With r²SCAN, we obtain for Sr7Os4O19 (#12) (at 600 kelvin) a median mean free path (MFP) of heat-conducting phonons of 6.1 nm, a median group speed of heat-conducting phonon modes of 2.5 km s⁻¹ and a median relaxation time of heat-carrying phonons of 2.3 ps.

Calculations on holes in Na3NpO4(OH)2 (Fdd2) with HSE06 + spin-orbit coupling yield a Seebeck coefficient at 900 K and a carrier concentration of 1e+18 cm⁻³ of 780 uV/K, a Seebeck coefficient at 900 K and a carrier concentration of 1e+19 cm⁻³ of 582 uV/K, a Seebeck coefficient at 900 K and a carrier concentration of 1e+20 cm⁻³ of 383 uV/K and a Seebeck coefficient at 900 K and a carrier concentration of 1e+21 cm⁻³ of 185 uV/K.

With r²SCAN + spin-orbit coupling, we obtain for SnGe3Te4 (#160) (remark: The undoped crystal's own electrons and holes change the coefficient by 10 μV/K or more up to 10¹⁸ per cm³ at 300 K, up to 10¹⁹ at 600 K and up to 10¹⁹ at 900 K, and the second set's often at heavier doping and lower temperature too. Those values hang on the gap, and on giving electrons and holes the same relaxation time. r2SCAN usually makes a gap too narrow. HSE06 gives these bands a gap of 0.17 eV) an undoped electrical conductivity over relaxation time at 300 K of 0.095 ×10¹⁸ per Ω m s, an undoped electrical conductivity over relaxation time at 600 K of 0.70 ×10¹⁸ per Ω m s and an undoped electrical conductivity over relaxation time at 900 K of 2.3 ×10¹⁸ per Ω m s.

With r²SCAN, we obtain for D019 WIr3 an unscreened plasma energy ħω_pl of 5.1 eV, an rms Fermi velocity of 0.52 ×10⁶ m/s, a spin-summed Fermi-level DOS of 0.52 per eV per atom, a total e–ph coupling constant of 0.40, a transport EPC parameter of 0.41 and a phonon energy ħω where cumulative λtr(ω) reaches λtr/2 of 19 meV.

With r²SCAN, we obtain for CaPtGa2 (#63) an ω_max of 243 1/cm, a mean phonon frequency of 138 1/cm, a first-moment Debye temperature of 265 K, a max. phononic bandgap width of 0 1/cm, a ZPE of 25.7 meV/atom and a constant-volume specific heat capacity at 298 K of 0.255 kJ/(kg K).

Calculations on electrons in Mg2TiGeN4 (Pmn21) with r²SCAN + spin-orbit coupling yield a Seebeck coefficient at 900 K and a carrier concentration of 1e+18 cm⁻³ of -702 uV/K, a Seebeck coefficient at 900 K and a carrier concentration of 1e+19 cm⁻³ of -504 uV/K, a Seebeck coefficient at 900 K and a carrier concentration of 1e+20 cm⁻³ of -309 uV/K and a Seebeck coefficient at 900 K and a carrier concentration of 1e+21 cm⁻³ of -142 uV/K.

Calculations on majindeite (Mg2Mo3O8) with r²SCAN+U yield a maximum TSM electromechanical coupling k² of 2.1 %, a maximum effective transverse piezoelectric stress constant of a clamped thin film of 0.46 C/m² and an energy harvesting figure of merit in the optimum orientation of 2.0 GPa.

Calculations on Ba3MnTa2O9 (#164) with r²SCAN+U yield a phonon free energy at 50 K of 54 meV/atom, a phonon free energy at 100 K of 52 meV/atom, a phonon free energy at 200 K of 39 meV/atom, a phonon free energy at 298 K of 17 meV/atom, a phonon free energy at 600 K of -87 meV/atom and a phonon free energy at 1000 K of -283 meV/atom.

With r²SCAN, we obtain for hexagonal ZrO (P-62m) (at 600 K) (remark: metallic, and in good metals electrons carry most of the heat; the lattice part leaves out scattering by electrons, so may be too high) a phonon thermal conductivity along the a axis of 17 W/(m·K), a LTC along the b-axis of 17 W/(m·K) and a phonon thermal conductivity parallel to c of 18 W/(m·K).

With r²SCAN+rVV10, we obtain for BiAuO3 (#62) a constant-volume specific heat capacity at 298 K of 0.222 kJ/(kg K).

In experiments on Sr2ErRuO6 (P21/c), the volume is 13.48 Å³/atom (diffraction). With r²SCAN, we obtain for double perovskite Sr2ErRuO6 a volume of 13.5 Å³ per atom.

With r²SCAN + spin-orbit coupling, we obtain for positive charge carriers (holes) in SrCa2N2 (#164) a maximum PF/τ at 300 K of 19 ×10¹⁰ W/(m K² s), a maximum PF/τ at 600 K of 41 ×10¹⁰ W/(m K² s) and a maximum PF/τ at 900 K of 51 ×10¹⁰ W/(m K² s).

Calculations on Cs3Co2F9 (#15) with r²SCAN+U yield an rms displacement u_rms of F along [100] at T = 298 K of 0.152 Å, an rms vibrational amplitude of F in the b direction at 298 K of 0.146 Å and a 298 K rms displacement ⟨u_c²⟩^(1/2) of fluorine atoms of 0.150 Å.

Calculations on positive charge carriers (holes) in monoclinic Cu2SiS3 with HSE06 + spin-orbit coupling yield a maximum PF/τ at 300 K of 16 ×10¹⁰ W/(m K² s), a maximum PF/τ at 600 K of 38 ×10¹⁰ W/(m K² s) and a maximum PF/τ at 900 K of 54 ×10¹⁰ W/(m K² s).

Calculations on RhSbS3 (#62) (at 600 kelvin) with r²SCAN yield a frequency at which the normalised accumulated lattice thermal conductivity reaches 50% of 70 1/cm and a frequency at which the normalised accumulated lattice thermal conductivity reaches 90% of 166 1/cm.

Calculations on La2NCl3 (#72) with r²SCAN yield a frequency of the strongest IR mode of 333 1/cm, an IR intensity of the most intense mode of 1660 km/mol, an IR intensity summed over all modes of 3926 km/mol and a highest LO frequency of the IR-active modes of 549 1/cm.